First-principles data

| crystal | space group | case | theory | remark | result | experiment |
|---|---|---|---|---|---|---|
| PtCu6 | C2/m | (100) surface, 4.3 Å film | DFT (r2SCAN) | - | electron work function 4.69 eV | - |
| PbSn3O8 | Cmmm | (010) surface, 3.4 Å film | DFT-PBEsol | - | electron work function 6.35 eV | - |
| rock-salt BaSe (110) | #225 | film thickness 13.9 Å | HSE06@PBE | - | IP 4.47 eV | BaSe (cubic, Fm-3m): ionisation energy 4.7 eV (298 K, photoelectric threshold) |
| monoclinic HfO$_{2}$ (010) | - | film thickness 5.2 Å | hybrid DFT (HSE06) | - | EA 1.74 eV | HfO2 (phase not stated): electron affinity 2.5 eV |
| GeSiN$_{2}$O (010) | #9 | film thickness 5.6 Å | HSE06@PBE | - | EA 3.80 eV | - |
| TiHfO$_{4}$ (100) | #31 | film thickness 7.8 Å | hybrid DFT (HSE06) | - | IP 8.45 eV | - |
| Cu3Au-type Pt$_{3}$V | - | - | DFT-PBE | - | lattice constant a 3.919 Å; mass per unit volume 17.56 g/cc; mean nearest-neighbour distance 2.771 Å; shortest interatomic distance d$_{min}$ 2.771 Å | a = 3.879 Å (diffraction) |
| Li$_{4}$RbCsI$_{6}$ | #12 | - | DFT-PBE | - | average nearest-neighbor distance around Cs (CN = 8) 3.952 Å; average nearest-neighbor distance around Rb (CN = 8) 3.929 Å | - |
| GeSiO$_{4}$ (010) | #65 | film thickness 9.3 Å | DFT-PBE | - | IP 7.53 eV | - |
| β-Ga$_{2}$Se$_{3}$ (010) | #9 | film thickness 17.5 Å | LAK | - | EA 3.82 eV | - |
| LuCu5 | I-4m2 | neutral Cu vacancy (16-fold site), under -2% of biaxial strain in the (001) plane, 24-atom cell | DFT-PBEsol | - | average displacement of first-nearest-neighbor atoms away from the defect site 0.017 Å; largest displacement magnitude among host-lattice atoms 0.045 Å | - |
| Al$_{2}$Ga$_{3}$PAs$_{4}$ | #8 | - | DFT-PBE | - | average electron effective mass 0.07 m₀ | - |
| AsSbCl3I3 | P3 | sheet, 2 layers | hybrid DFT (HSE06) | - | calculated energy gap 3.42 eV | - |
| Nb3VN4 | P-6m2 | (11-20) surface, 5.8 Å film | DFT-PBEsol | - | specific surface energy 2.80 J/m^2 | - |
| Cs$_{2}$SiF$_{6}$ | #225 | neutral V$_\text{Cs}$, 36-atom simulation cell | DFT (r2SCAN) | - | average displacement of first-nearest-neighbor atoms away from the defect site 0.081 Å; largest displacement magnitude among host-lattice atoms 0.088 Å | - |
| zinc-blende CdO | - | neutral Li$_\text{i}$, O-rich limit, 32-atom supercell | SevenNet-0+D3(BJ) (machine-learned potential) | - | ΔE$_{f}$ -2.08 eV | - |
| WMoSe4 | Pmma | sheet, 2 layers | HSE06@PBE | - | IP 5.17 eV | - |
| In$_{2}$SeS | #12 | - | PBE0@PBE | - | calculated energy gap 1.64 eV | - |
| ZrHfSe$_{4}$ | #11 | - | DFT (LDA) | - | atomic volume 23.6 A^3/atom | - |
| CdMgS$_{2}$ | #156 | - | PET-OMat-S (machine-learned potential) | - | atomic volume 24.6 A^3/atom | - |
| alpha-NiS (10$\bar{1}$0) | #194 | film thickness 11.9 Å | DFT-PBE | - | specific surface energy 0.44 J/m^2 | - |
| Nb2WCN2 | Amm2 | (010) surface, 4.4 Å film | DFT-PBEsol | - | DOS near E$_{F}$ (about ±0.2 eV) 0.766 states/eV per atom | - |
| Rh$_{3}$LiNa$_{2}$O$_{6}$ (010) | #12 | film thickness 14.1 Å | SevenNet-l3i5 (machine-learned potential) | - | specific surface energy 1.33 J/m^2 | - |
| In$_{4}$NP$_{3}$ (11$\bar{2}$0) | #160 | film thickness 8.1 Å | DFT-PBEsol | doubtful: it includes the strain energy of another functional's geometry | specific surface energy 0.58 J/m^2 | - |
| K3NaTeSeO8 | P3m1 | - | MACE-MPA-0 (machine-learned potential) | - | heat of formation -1.54 eV per atom | - |
| SnHf$_{2}$O$_{6}$ | - | nanosheet | DFT-PBEsol | - | calculated energy gap 3.44 eV | - |
| Zr$_{4}$Hf | #187 | Y$_\text{Hf}$, 25% Y-doped | r2SCAN+D3(BJ)-ATM | - | DOS near E$_{F}$ (about ±0.4 eV) 0.962 states/eV per atom | - |
| NbTaO$_{5}$ | #38 | - | SevenNet-l3i5 (machine-learned potential) | doubtful: the cell and its end members may not have kept one structure | mixing energy relative to Ta$_{2}$O$_{5}$ and Nb$_{2}$O$_{5}$ in the Cmmm structure -1.344 meV atom⁻¹ | - |
| MoN | #194 | neutral N$_\text{i}$, 32-atom simulation cell | rVV10 | - | DOS near E$_{F}$ (about ±0.4 eV) 0.367 states/eV per atom | - |
| SbAsO$_{4}$ | #11 | nanosheet, 1L | r2SCAN+rVV10 | - | calculated direct band gap 4.287 eV | - |
| diamond-cubic Ge | Fd-3m | - | PBE+D3 | - | DOS near E$_{F}$ (about ±0.2 eV) 0.016 states/eV per atom | - |
| Ti2NbTa2C5 | C2/m | - | DFT-PBE | - | DOS near E$_{F}$ (about ±0.4 eV) 0.320 states/eV per atom | - |